Calculated properties

| Compound | Symmetry | System | Method | Remark | Result | experiment |
|---|---|---|---|---|---|---|
| tetragonal Li2Be2CTe | #99 | at 10 GPa | PBE | doubtful | length of lattice vector a 3.289 angstrom; lattice parameter c 6.347 angstrom; average nearest-neighbor distance 2.063 angstrom; distance from carbon to the closest atom in its first coordination shell 1.772 angstrom; longest center-to-vertex distance in the C coordination polyhedron 1.772 angstrom | - |
| monoclinic RuCoSn2 | #4 | - | PBE | - | length of lattice vector a 5.121 angstrom; lattice constant b 5.146 angstrom; lattice parameter c 5.144 angstrom; crystal density 9.736 g/cm³; average nearest-neighbor distance 2.639 angstrom; conventional-cell β 90.28 ° | - |
| Hf2ZrTiO8 | Amm2 | - | PBEsol | - | length of lattice vector a 3.523 angstrom; lattice constant b 7.032 angstrom; lattice parameter c 10.29 angstrom; crystal density 8.130 g/cm³; average nearest-neighbor distance 2.001 angstrom | - |
| tetragonal ordered Zr0.5Ti0.5Se2 | #115 | at 1 GPa | PBEsol | - | length of lattice vector a 4.482 angstrom; lattice parameter c 6.477 angstrom; crystal density 5.806 g/cm³; average nearest-neighbor distance 2.606 angstrom; distance from selenium to the closest atom in its first coordination shell 2.575 angstrom; longest center-to-vertex distance in the Se coordination polyhedron 3.363 angstrom | - |
| PdAu2In3 | Cmmm | - | r2SCAN | - | length of lattice vector a 9.517 angstrom; lattice constant b 14.49 angstrom; lattice parameter c 3.789 angstrom; crystal density 10.74 g/cm³; average nearest-neighbor distance 2.758 angstrom; distance from indium to the closest atom in its first coordination shell 2.694 angstrom | - |
| orthorhombic ordered W0.75Mo0.25S2 | #25 | -0.8% biaxial strain in the (010) plane | PBE+D3(BJ) | - | length of lattice vector a 3.128 angstrom; lattice constant b 12.16 angstrom; lattice parameter c 5.418 angstrom; crystal density 7.282 g/cm³; average nearest-neighbor distance 2.400 angstrom; distance from tungsten to the closest atom in its first coordination shell 2.395 angstrom | - |
| orthorhombic Hf2ZrVSi4 | #47 | at 12 GPa | r2SCAN | - | length of lattice vector a 3.686 angstrom; lattice constant b 4.386 angstrom; lattice parameter c 7.506 angstrom; crystal density 8.367 g/cm³; average nearest-neighbor distance 2.612 angstrom; ⟨d⟩ from the V site to its 12 NNs 2.769 angstrom | - |
| rhombohedral Hg2PBr | #160 | +3% biaxial strain in the (0001) plane | PBE+D3(BJ) | - | length of lattice vector a 4.459 angstrom; lattice parameter c 21.62 angstrom; crystal density 6.852 g/cm³; average nearest-neighbor distance 2.600 angstrom; distance from phosphorus to the closest atom in its first coordination shell 2.437 angstrom; longest center-to-vertex distance in the P coordination polyhedron 2.579 angstrom | - |
| L10 PtZn | - | -3.6% biaxial strain in the (001) plane | PBE | - | length of lattice vector a 2.771 angstrom; lattice parameter c 3.714 angstrom; crystal density 15.16 g/cm³; average nearest-neighbor distance 2.700 angstrom; distance from platinum to the closest atom in its first coordination shell 2.700 angstrom; longest center-to-vertex distance in the Pt coordination polyhedron 2.771 angstrom | unstrained PtZn (P4/mmm): a = 2.864, c = 3.51 Å (diffraction) |
| NiSi2 | Fm-3m | - | PBE | - | length of lattice vector a 5.448 angstrom; crystal density 4.718 g/cm³; average nearest-neighbor distance 2.359 angstrom | a = 5.406 Å (cubic), density 4.83 g/cm³ |
| orthorhombic Rb2CoGe2O6 | #20 | - | PBE+U | - | length of lattice vector a 6.768 angstrom; lattice constant b 10.04 angstrom; lattice parameter c 11.09 angstrom | - |
| rhombohedral Zn3InAlO6 | #160 | +1% biaxial strain in the (0001) plane | r2SCAN | - | length of lattice vector a 3.285 angstrom; lattice parameter c 41.02 angstrom; crystal density 5.639 g/cm³; average nearest-neighbor distance 1.952 angstrom; distance from oxygen to the closest atom in its first coordination shell 1.865 angstrom; longest center-to-vertex distance in the O coordination polyhedron 2.191 angstrom | - |
| triclinic Cu2ZnSnSTe3 | #1 | -2.4% uniaxial strain along [001] | PBEsol | - | length of lattice vector a 5.937 angstrom; lattice constant b 5.941 angstrom; lattice parameter c 7.008 angstrom; crystal density 5.937 g/cm³; average nearest-neighbor distance 2.405 angstrom; distance from copper to the closest atom in its first coordination shell 2.248 angstrom | - |
| W | - | - | PBEsol | - | length of lattice vector a 3.153 angstrom; crystal density 19.48 g/cm³; average nearest-neighbor distance 2.730 angstrom | a = 3.165 Å (α, bcc, 298 K), density 19.3 g/cm³ (cubic) |
| tetragonal SrNbO2Se | #123 | - | LDA | - | length of lattice vector a 4.043 angstrom; lattice parameter c 5.115 angstrom; crystal density 5.789 g/cm³; average nearest-neighbor distance 2.296 angstrom | - |
| orthorhombic MgCuP | #62 | - | PBE | - | length of lattice vector a 6.529 angstrom; lattice constant b 3.852 angstrom; lattice parameter c 7.146 angstrom; crystal density 4.391 g/cm³; average nearest-neighbor distance 2.470 angstrom; distance from copper to the closest atom in its first coordination shell 2.406 angstrom | a = 6.538, b = 3.839, c = 7.175 Å (powder XRD, on the paper's own axes) |
| trigonal Pt3Se4Te2 | #164 | +1.5% biaxial strain in the (0001) plane | PBE+D3(BJ) | - | length of lattice vector a 3.933 angstrom; lattice parameter c 14.40 angstrom; crystal density 9.949 g/cm³; average nearest-neighbor distance 2.596 angstrom; distance from platinum to the closest atom in its first coordination shell 2.565 angstrom; longest center-to-vertex distance in the Pt coordination polyhedron 2.646 angstrom | - |
| monoclinic ordered CdS0.4Se0.6 | #12 | - | r2SCAN | - | length of lattice vector a 13.14 angstrom; lattice constant b 3.962 angstrom; lattice parameter c 9.713 angstrom; crystal density 6.519 g/cm³; average nearest-neighbor distance 2.747 angstrom; conventional-cell β 119.6 ° | - |
| InGa3Sb4 | Pm | - | PBE | - | length of lattice vector a 7.342 angstrom; lattice constant b 4.453 angstrom; lattice parameter c 7.728 angstrom; crystal density 5.331 g/cm³; average nearest-neighbor distance 2.710 angstrom; conventional-cell β 90.02 ° | - |
| HfF2I2 | Cmmm | - | PBE+D3(BJ) | - | length of lattice vector a 4.142 angstrom; lattice constant b 18.04 angstrom; lattice parameter c 4.138 angstrom; crystal density 5.052 g/cm³; average nearest-neighbor distance 2.334 angstrom; distance from fluorine to the closest atom in its first coordination shell 2.069 angstrom | - |
| orthorhombic HfVO4 | #65 | at 4 GPa | PBEsol | - | length of lattice vector a 6.485 angstrom; lattice constant b 6.544 angstrom; lattice parameter c 3.070 angstrom; crystal density 7.480 g/cm³; average nearest-neighbor distance 1.939 angstrom; distance from hafnium to the closest atom in its first coordination shell 2.042 angstrom | - |
| hexagonal MoReS4 | #187 | - | rev-vdW-DF2 | - | length of lattice vector a 3.175 angstrom; lattice parameter c 12.14 angstrom; crystal density 6.426 g/cm³; average nearest-neighbor distance 2.408 angstrom | - |
| Ruddlesden–Popper Sr3Ti2O7 | - | -0.8% uniaxial strain along [110] | PBE | - | length of lattice vector a 3.925 angstrom; lattice parameter c 20.55 angstrom; crystal density 4.936 g/cm³; average nearest-neighbor distance 2.125 angstrom; distance from strontium to the closest atom in its first coordination shell 2.505 angstrom; longest center-to-vertex distance in the Sr coordination polyhedron 2.795 angstrom | unstrained Sr3Ti2O7 (I4/mmm): a = 3.899, c = 20.4 Å (diffraction) |
| tetragonal NbP | #109 | - | PBE | - | length of lattice vector a 3.343 angstrom; lattice parameter c 11.44 angstrom; crystal density 6.436 g/cm³; average nearest-neighbor distance 2.541 angstrom | a = 3.331, c = 11.365 Å, density 6.5 g/cm³ (tetragonal, 298 K) |
| tetragonal NbZrO4 | #115 | -1% biaxial strain in the (110) plane | PBE | - | length of lattice vector a 3.586 angstrom; lattice parameter c 5.125 angstrom; crystal density 6.252 g/cm³; average nearest-neighbor distance 2.060 angstrom; distance from oxygen to the closest atom in its first coordination shell 2.046 angstrom; longest center-to-vertex distance in the O coordination polyhedron 2.075 angstrom | - |
| orthorhombic CoVSe4 | #65 | at 7.5 GPa | LDA | - | length of lattice vector a 7.690 angstrom; lattice constant b 7.852 angstrom; lattice parameter c 3.391 angstrom; crystal density 6.906 g/cm³; average nearest-neighbor distance 2.283 angstrom; distance from selenium to the closest atom in its first coordination shell 2.269 angstrom | - |
| trigonal ordered CdS0.5Se0.5 | #156 | -4.5% biaxial strain in the (0001) plane | PBEsol | - | length of lattice vector a 4.015 angstrom; lattice parameter c 7.150 angstrom; crystal density 5.588 g/cm³; average nearest-neighbor distance 2.513 angstrom; distance from cadmium to the closest atom in its first coordination shell 2.488 angstrom; longest center-to-vertex distance in the Cd coordination polyhedron 2.602 angstrom | - |
| rhombohedral Pr4Mn3B6 | #166 | - | PBE | - | length of lattice vector a 5.451 angstrom; lattice parameter c 23.48 angstrom | - |
| ε-TiH2 | I4/mmm | +1% biaxial strain in the (110) plane | PBEsol | - | length of lattice vector a 3.167 angstrom; lattice parameter c 4.177 angstrom; crystal density 3.956 g/cm³; average nearest-neighbor distance 1.897 angstrom; distance from hydrogen to the closest atom in its first coordination shell 1.897 angstrom; longest center-to-vertex distance in the H coordination polyhedron 2.269 angstrom | unstrained TiH2 (face-centred tetragonal, I4/mmm): density 3.91 g/cm³; unstrained TiH2 (ε, face-centred tetragonal, I4/mmm): a = 4.44 Å (face-centred tetragonal cell, cathodically formed hydride layer) |
| monoclinic Ta4NbVC4 | #12 | - | PBE | - | length of lattice vector a 14.87 angstrom; lattice constant b 3.129 angstrom; lattice parameter c 5.412 angstrom; crystal density 12.17 g/cm³; average nearest-neighbor distance 2.161 angstrom; conventional-cell β 97.03 ° | - |
| wurtzite CdS | P63mc | +2.4% biaxial strain in the (0001) plane | PBEsol | - | length of lattice vector a 4.229 angstrom; lattice parameter c 6.564 angstrom; crystal density 4.720 g/cm³; average nearest-neighbor distance 2.544 angstrom; distance from cadmium to the closest atom in its first coordination shell 2.544 angstrom; longest center-to-vertex distance in the Cd coordination polyhedron 2.551 angstrom | unstrained CdS (greenockite, hexagonal, P63mc): density 4.82 g/cm³; unstrained CdS (hexagonal, P63mc): a = 4.136, c = 6.714 Å (300 K) |
| rhombohedral TaCo3 | #166 | +1.5% uniaxial strain along [0001] | PBE | - | length of lattice vector a 5.136 angstrom; lattice parameter c 19.02 angstrom; crystal density 12.30 g/cm³; average nearest-neighbor distance 2.494 angstrom; distance from cobalt to the closest atom in its first coordination shell 2.432 angstrom; longest center-to-vertex distance in the Co coordination polyhedron 2.705 angstrom | unstrained TaCo3 (α, Cu3Au type, Pm-3m): density 12.25 g/cm³ (X-ray density, metastable phase, X-ray diffraction); unstrained TaCo3 (R-3m): a = 5.186, c = 18.87 Å (diffraction) |